{"formula": "NiCs2P2S6", "sg": "P2_1/c, #14", "case": "neutral S-on-P antisite, 44-atom cell, from the pure elements", "xc": "PET-OMat-S (machine-learned potential)", "formation energy [eV]": 2.7}
{"formula": "(010)-oriented ZnIrZr2 surface", "sg": "P2_1/m, #11", "case": "4.3 Å film", "xc": "r2SCAN", "surface energy σ [J m-2]": 1.8}
{"formula": "YSc3Zn8", "sg": "P3m1", "case": "neutral Sc vacancy (next to 1 Sc, 3 Y and 12 Zn), 36-atom cell", "xc": "PBEsol", "electronic DOS in a window of about ±0.4 eV centered on the Fermi energy [states/eV per atom]": 0.747}
{"formula": "NbTaCu3O8", "sg": "P1, #1", "xc": "PBEsol", "remark": "not the ground state", "heat of formation [eV per atom]": -1.7}
{"formula": "(110)-oriented Sc5Sb4S surface", "sg": "I4/mmm, #139", "case": "8.6 Å film", "xc": "PET-MAD-S 1.6 (machine-learned potential)", "surface energy σ [J m-2]": 0.5}
{"formula": "Y2LaMg9", "sg": "R-3m, #166", "case": "K replacing La, 1 in 4", "xc": "r²SCAN+SOC", "remark": "doubtful: it includes the strain energy of another functional's geometry", "energy of substitution [eV]": 1.3}
{"formula": "Si2CGe", "sg": "Pmc21", "case": "neutral Si vacancy (site 2 of 4), 32-atom cell", "xc": "r²SCAN+SOC", "electronic DOS in a window of about ±0.4 eV centered on the Fermi energy [states/eV per atom]": 0.147}
{"formula": "(11-20)-oriented WCoP2 surface", "sg": "P6_3/mmc, #194", "case": "8.2 Å film", "xc": "r2SCAN", "electron work function [eV]": 5.0}
{"formula": "Ti3Pt2NiGe3", "sg": "P3m1", "xc": "r2SCAN", "lattice constant a [Å]": 4.132, "c [Å]": 10.14, "D_calc [g/cc]": 8.973, "⟨dNN⟩ [Å]": 2.491, "shortest interatomic contact [Å]": 2.409}
{"formula": "MgZr2In", "sg": "I4/mmm", "case": "(100) surface, 6.5 Å film", "xc": "r²SCAN+SOC", "electron work function [eV]": 3.8}
{"formula": "L12 Ni3Mn", "case": "Cr replacing Ni, 1 in 24", "xc": "PBEsol", "remark": "doubtful", "energy of substitution [eV]": 0.1}
{"formula": "wurtsalt ZrZnN2", "sg": "P3m1, #156", "case": "Ge replacing N (6-fold site), 1 in 18", "xc": "r2SCAN", "energy of substitution [eV]": 4.2}
{"formula": "Mg2B", "sg": "P-3m1, #164", "xc": "r2SCAN", "compression modulus [GPa]": 69}
{"formula": "Cu2V2O7", "sg": "Fdd2", "case": "(010) surface, 5.1 Å film", "xc": "r²SCAN+D3(BJ)", "remark": "not the ground state", "highest spin moment of any atom [μ_B]": 0.627}
{"formula": "ordered Ga0.5Al0.5Te0.5Se0.5", "sg": "P3m1, #156", "case": "neutral Se vacancy (site 1 of 4), 48-atom cell, from the pure elements", "xc": "PET-MAD-S 1.6+D3(BJ) (machine-learned potential)", "formation energy [eV]": 3.7}
{"formula": "(110)-oriented W3Nb surface", "sg": "Fm-3m, #225", "case": "6.7 Å film", "xc": "r2SCAN", "electron work function [eV]": 4.8}
{"formula": "(010)-oriented Bi2SSe2 surface", "sg": "Pnma, #62", "case": "6.1 Å film", "xc": "r²SCAN+D3(BJ)-ATM", "ionization energy [eV]": 5.3}
{"formula": "(001)-oriented Al2IrSc surface", "sg": "Cmcm, #63", "case": "3.5 Å film", "xc": "r2SCAN", "electronic DOS in a window of about ±0.2 eV centered on the Fermi energy [states/eV per atom]": 0.664}
{"formula": "AlNiPtLa", "sg": "R3m, #160", "case": "Ga replacing Al, 1 in 8", "xc": "HSE12s", "electronic DOS in a window of about ±0.4 eV centered on the Fermi energy [states/eV per atom]": 0.483}
{"formula": "PtAg2", "sg": "P-3m1", "case": "(10-11) surface, 11.4 Å film", "xc": "r2SCAN", "electron work function [eV]": 4.6}
{"formula": "(100)-oriented SnLaMg2Ge surface", "sg": "I4mm, #107", "case": "13.2 Å film", "xc": "LDA", "remark": "doubtful: it includes the strain energy of another functional's geometry", "surface energy σ [J m-2]": 1.1}
{"formula": "CuAu3", "sg": "I4/mmm, #139", "measured": "CuAu3 (Pm-3m): volume 17.07 Å³/atom (diffraction)", "xc": "PBEsol", "average volume per atom [Å³/atom]": 16}
{"formula": "InSc2Si2", "sg": "P4/mbm, #127", "xc": "HSE06", "remark": "doubtful: it includes the strain energy of another functional's geometry", "heat of formation [eV per atom]": -0.6}
{"formula": "(001)-oriented PbO surface", "sg": "P2_12_12_1, #19", "case": "13.0 Å film", "measured": "bulk PbO (P4/nmm): smallest direct gap 2.84 eV (300 K, optical absorption)", "xc": "HISS", "calculated Eg^dir [eV]": 3.124}
{"formula": "HfS3", "sg": "P2_1/m, #11", "case": "Ru replacing S (site 2 of 3), 4.17% Ru", "xc": "PBEsol+DMFT", "largest long-lived d-shell local moment in the paramagnetic state [μ_B]": 1.443, "maximum equal-time d-shell moment [μ_B]": 1.921}
{"formula": "Pt2SnS2Se4", "sg": "C2/m, #12", "case": "isolated sheet, 2 layers", "xc": "TM", "EA [eV]": 4.6}
{"formula": "Rh4MgSr", "sg": "F-43m, #216", "case": "Cu replacing Rh, 6.25% Cu", "xc": "PBEsol", "electronic DOS in a window of about ±0.4 eV centered on the Fermi energy [states/eV per atom]": 1.021}
{"formula": "Ni3Si", "sg": "Pm-3m", "case": "(311) surface, 4.2 Å film", "xc": "PBEsol", "surface energy σ [J m-2]": 2.5}
{"formula": "Hf3S2SeTe3", "sg": "Cm, #8", "case": "isolated sheet, 1 layer", "xc": "r²SCAN+D3(BJ)", "⟨dNN⟩ [Å]": 2.660, "thickness d from the bottommost to the topmost atom [Å]": 3.634, "lattice constant a [Å]": 3.828, "cell length b [Å]": 19.88}
{"formula": "Al3BAsP3", "sg": "Cm, #8", "xc": "GFN1-xTB (tight binding)", "average volume per atom [Å³/atom]": 19}
{"formula": "MnAu3Cu4", "sg": "Pmma", "xc": "r²SCAN+rVV10", "electronic DOS in a window of about ±0.4 eV centered on the Fermi energy [states/eV per atom]": 0.325, "spin polarization near the Fermi level [%]": -13.00, "highest spin moment of any atom [μ_B]": 4.205}
{"formula": "ZrBrCl", "sg": "R3m, #160", "case": "isolated sheet, 1 layer", "xc": "r2SCAN", "remark": "doubtful", "EA [eV]": 3.1}